Simulation summary

## MgZr8 [Cmcm]
PBEsol results
shear modulus: 35 GPa
Young's modulus: 93 GPa

## SrCu4F12 [Im-3], (100) surface
r2SCAN results
adsorption energy of O by r2SCAN: 4.222 eV
adsorption energy of OOH by r2SCAN: 4.37 eV
adsorption energy of O less that of OOH by r2SCAN: -0.15 eV

## Cs2NiAs2 [Cmcm]
r2SCAN results
density: 4.87 g/cm³
energy above competing phases: -34 meV/atom
cohesive energy: 2.89 eV/atom

## Sr3Nb2O7 [Cmcm]
r2SCAN results
volume: 14.0 Å³/atom

## TmPt [Pnma], (210) slab
r2SCAN results
adsorption energy of H by r2SCAN: -0.55 eV
adsorption energy of CO by r2SCAN: -1.181 eV
adsorption energy of H less that of CO by r2SCAN: 0.63 eV

## Ca4CuGa3 [Amm2]
r2SCAN+rVV10 results
bulk modulus: 39 GPa

## Zn2SiO5 [Imm2]
DD-RSH-CAM with spin-orbit coupling results
computed band gap: 7.25 eV

## Zr9O2N4 [P-3c1], (11-20) slab
PBEsol results
work function: 3.38 eV

## Zr3WN6 [Ia-3]
r2SCAN results
electrons' distance to the next band at their edge: 0.39 eV
holes' least distance to the next band, among the states near their edge: 0.00 eV
hole mass in the lightest direction: 0.64 mₑ
hole mass in the heaviest direction: 0.64 mₑ
distance from the holes' edge to the other spin's: 0.00 eV
holes' distance to the next band at their edge: 0.00 eV

## LuAP [Pnma], (100) slab, atoms: as cut
r2SCAN+rVV10 results
semilocal ionisation energy: 8.08 eV
semilocal electron affinity: 1.28 eV

## KCuSn3 [I4mm], (105) slab
r2SCAN results
surface energy: 0.48 J/m2

## MgZn4O5 [P3m1]
DD-r2SCANH with spin-orbit coupling results
computed band gap: 3.75 eV
measured: Mg0.2Zn0.8O (wurtzite, P63mc): band gap 3.58 eV (film, 300 K, UV-Vis transmittance and reflectance)